Q: What does HSE06@PBE give for vacancy-ordered double perovskite Cs₂TeCl₆ (-1.5% uniaxial strain along [110], other dimensions held)?
A: The calculated band gap is 3.38 eV.
Measurements on unstrained Cs2TeCl6 (Fm-3m) find an optical gap of 3.15 eV (powder, 300 K, UV-vis absorption).

Q: What does RPBE give for Sc2CoFeO6 (R3)?
A: The calculated band gap is 0.00 eV.

Task: estimate the PBEsol result for Pt₂Pd₂GeSi (Cm, monoclinic) (-1.2% uniaxial strain along [010]).
Answer: calculated band gap 0.00 eV

Q: What does r²SCAN give for Pd₂AuAg intermetallic (Fm3̄m, cubic) (on the lattice of Pd2AuIn)?
A: The calculated band gap is 0.00 eV.

Q: What does revPBE+D3(BJ) give for simple cubic Se?
A: The calculated band gap is 0.00 eV.
Experiment gives Se (hexagonal tellurium structure) a band gap of 1.8 eV (298 K).

Q: What does GW (G0W0 from PBE) give for scandium indium nitride (Sc₂InN₃) (P3̄m1, trigonal) (+2% biaxial strain in the (0001) plane)?
A: The calculated band gap is 2.11 eV.

Q: What does GFN1-xTB (tight binding) give for WMo₃S₅Se₃ (Pm, monoclinic) (+3% uniaxial strain along [010], other dimensions held) (remark: doubtful: it relaxed to a cell whose proportions differ from the given one's by over 8%)?
A: The calculated band gap is 1.05 eV.

Task: estimate the HSE06@PBE result for thallium lead tin iodide (Tl₂PbSnI₆) (P4/mmm, tetragonal).
Answer: calculated band gap 1.25 eV

Task: estimate the HSE06 result for Y₃ScIn₄B₄N₁₂ (P3m1, trigonal).
Answer: calculated band gap 1.18 eV

Task: estimate the PBE result for tungsten hafnium telluride (WHfTe₄) (P6̄m2, hexagonal) (at 4 GPa).
Answer: calculated band gap 0.00 eV

Q: What does optB88-vdW give for AuInH4 (Cmmm) (at 4.5 GPa)?
A: The calculated band gap is 0.00 eV.

Q: What does PBE0 give for In5AlP2As4 (Pm) (-1.6% biaxial strain in the (001) plane)?
A: The calculated band gap is 1.55 eV.

Task: estimate the PBEsol result for V2WC3 (P-62c).
Answer: calculated band gap 0.00 eV

Q: What does HSE06@PBE give for magnesium zinc telluride (MgZn₂Te₃) (P3m1, trigonal) (at 2 GPa)?
A: The calculated band gap is 2.23 eV.

Task: estimate the WC result for calcium zinc phosphide (CaZn₂P₂) (P3̄m1, trigonal) (-1.5% biaxial strain in the (10-10) plane).
Answer: calculated band gap 0.54 eV

Q: What does mBJ give for In4AlPAs4 (Cm)?
A: The calculated band gap is 1.02 eV.